Task: estimate the GGA-PBEsol result for zinc-blende AlP (F4̄3m, #216) (+1.6% biaxial strain in the (110) plane).
Answer: mean atomic volume 20.9 Å^3/atom

Q: What does PET-OMat-S (machine-learned potential) give for HfZrN₂ (P4/mmm, #123) (P4/mmm order with 22% unlike pairs)?
A: The ΔHf is -1.81 eV/atom.

Task: estimate the GGA-PBE result for Pt₂RuCoSi₄ (Pm, #6) (at 12 GPa).
Answer: mean atomic volume 13.3 Å^3/atom

Task: estimate the PBE+D4 result for zinc-blende InSb (F4̄3m, #216) (-1% biaxial strain in the (111) plane).
Answer: mean atomic volume 34.8 Å^3/atom
In the lab, unstrained InSb (F-43m) shows a volume of 33.85 Å³/atom (diffraction).

Q: What does GGA-PBE give for TiO₂ (Fd3̄m, #227) (-1.2% biaxial strain in the (001) plane) (remark: doubtful)?
A: The harmonic mean of the directional hole effective masses is 1.305 m_0.
As measured, unstrained TiO2 (anatase, I41/amd) has a hole mass of 0.8 m_e (298 K).

Task: estimate the PET-OMat-S (machine-learned potential) result for LiCoO₂ (P4/mmm, #123).
Answer: ΔE relative to R3̄m 155.2 meV/atom

Task: estimate the GGA-PBEsol result for CdCl₂ (Pnnm, #58).
Answer: mean atomic volume 24.3 Å^3/atom
In experiments on CdCl2 (R-3m), the volume is 24.94 Å³/atom (diffraction).

Q: What does GGA-PBEsol give for Fe6PdNi (P4/mmm) (-3% biaxial strain in the (001) plane)?
A: The strain component in the direction normal to (001) is 5.829 %.

Q: What does PBE0@PBE give for β-Sn3N4 (P63/m) (-4.5% uniaxial strain along [0001], other dimensions held)?
A: The theoretical VBM–CBM gap is 2.16 eV.
Experiment gives unstrained Sn3N4 (Fd-3m) a band gap of 1.6 eV (powder, soft X-ray absorption and emission spectroscopy).

Task: estimate the GGA-PBEsol result for GaYN2 (P3m1).
Answer: elastic constant C33 181.8 GPa, elastic constant C44 30.03 GPa, Hill-averaged Poisson ratio 0.368, vL (polycrystal) 5.805 km s⁻¹, S-wave velocity of the polycrystalline material 2.656 km s⁻¹ and elastic Debye temperature θD 364.5 K

Task: estimate the rev-vdW-DF2 result for Al₂Ga₃N₃P₂ (R3m, #160).
Answer: mean atomic volume 14.8 Å^3/atom

Q: What does MS2 give for ZrCu₂Al (Fm3̄m, #225) (on the lattice of ZrCu2Cd)?
A: The electronic density of states near the Fermi level (within about 0.2 eV) is 0.324 states/eV per atom and the Fermi velocity averaged over the Fermi surface is 7.099 10⁵ m/s.

Q: What does GGA-PBEsol give for Ru₂PtNi (P4/mmm, #123)?
A: The theoretical VBM–CBM gap is 0.00 eV.

Task: estimate the PW91 result for SiO₂ (C2/c, #15) (+1.6% uniaxial strain along [001]).
Answer: average electron effective mass 0.56 m_0
Experimentally, SiO2 (amorphous) has an electron mass of 0.5 m_e (film, tunnelling effective mass, thermally grown thin oxide, Fowler-Nordheim tunnelling).

Q: What does LAK give for InSc₂AlO₆ (R3, #146) (+1.5% biaxial strain in the (0001) plane, other dimensions held)?
A: The average electron effective mass is 0.51 m_0.

Q: What does HSE06@PBE give for Na₂TaNbO₆ (P4/m, #83) (+3% biaxial strain in the (001) plane)?
A: The theoretical VBM–CBM gap is 3.69 eV.

Task: estimate the GGA-PBE result for B3Al2Sb5 (I-4m2) (+1% biaxial strain in the (001) plane).
Answer: cell length a 4.005 Å, length of lattice vector c 28.81 Å, D_calc 4.995 g/cm³, average distance from each atom to its closest neighbor 2.421 Å, shortest Al nearest-neighbour distance 2.630 Å and longest center-to-vertex distance in the Al coordination polyhedron 2.630 Å

Task: estimate the r²SCAN+D3(BJ)-ATM result for fluorite-type SrCl2 (Fm-3m).
Answer: mean atomic volume 28.1 Å^3/atom
Measurements on it find a volume of 28.23 Å³/atom (diffraction).

Task: estimate the TPSS result for LuPd₂ (I4/mmm, #139) (remark: doubtful).
Answer: Fermi velocity averaged over the Fermi surface 3.964 10⁵ m/s

Task: estimate the SevenNet-l3i5 (machine-learned potential) result for TiMoN (I4₁md, #109) (-1.6% biaxial strain in the (001) plane).
Answer: elastic strain energy 9.666 meV/atom and average in-plane normal stress (+ tensile, − compressive) -8.308 GPa

Q: What does GGA-PBEsol give for Na₄Mg₂SeS₃ (Fmm2, #42) (+4.5% uniaxial strain along [010], other dimensions held)?
A: The lowest optical phonon frequency at Γ (imaginary shown as negative) is 79.91 cm^-1, the average high-frequency dielectric constant is 3.604 and the orientationally averaged refractive index in the long-wavelength limit is 1.898.

Task: estimate the GGA-PBE result for PbCdSeTe (R3m, #160) (at 6 GPa).
Answer: (V − V0)/V0 -9.501 %

Task: estimate the rev-vdW-DF2 result for Ca₂TlTaO₆ (P4/mmm, #123) (on the lattice of Ca2InTaO6).
Answer: theoretical VBM–CBM gap 0.00 eV

Q: What does LDA give for joegoldsteinite (MnCr₂S₄) (remark: not the ground state)?
A: The magnetization M is 1.57 μB/atom.
In experiments on it, the saturation moment per atom is 0.171 μB (spinel, canted Yafet-Kittel spin structure).